Calculated properties

- BaFeC3N3 (P63/m): r2SCAN+rVV10 (remark: the magnetic order is undecided) net moment 0.00 μB per atom
- beryllium tungstate (BeWO4) (P21/c): r2SCAN density 4.44 g/cm³, energy above competing phases 48 meV/atom, cohesive energy 6.34 eV/atom
- NiSc6Si2 (P-62m): PBE net moment 0.28 μB per atom
- PbMnO(BO3) (Pnma): r2SCAN+U+rVV10 density 6.58 g/cm³, energy above competing phases -29 meV/atom
- CoSr2O3F (I4mm): r2SCAN+rVV10 net moment 0.00 μB per atom
- Ta2BaKO6 (P4/mmm): r2SCAN net moment 0.00 μB per atom
- ZrMnCl6 (R3): r2SCAN+U density 2.70 g/cm³, energy above competing phases -9 meV/atom
- USbAs (P4/nmm): r2SCAN net moment 0.00 μB per atom
- Sr4Fe3ZrO12 (R-3): PBEsol+U electronic permittivity 10.70, lowest optical vibration at Γ 24 cm⁻¹, highest vibration at Γ, with the longitudinal shift 779 cm⁻¹
- La2GeI2 (P-3m1): vdW-DF-cx volume 36.7 Å³ per atom [expt.: volume 37.29 Å³/atom (diffraction)]
- chlorine (Cl) (Cmce), spin-restricted: r2SCAN+U energy of formation -0.08 eV per atom
- La4SbO4I (Cmmm): PBE density 6.27 g/cm³, energy above competing phases -41 meV/atom, cohesive energy 6.19 eV/atom
- Sc2Sb (P4/nmm): PBE largest atomic moment 0.25 μB, magnetisation 0.05 T, size of the spin polarisation at Fermi level 14 %, lead of parallel spins over the best other order 1 meV per magnetic atom
- AuSbTe (P-3m1): r2SCAN+rVV10 shear modulus 30 GPa, Young's modulus 78 GPa
- InMgKAs2 (I-4m2): HSEsol volume 26.9 Å³ per atom
- MgCuLiS2 (P3m1): r2SCANh net moment 0.00 μB per atom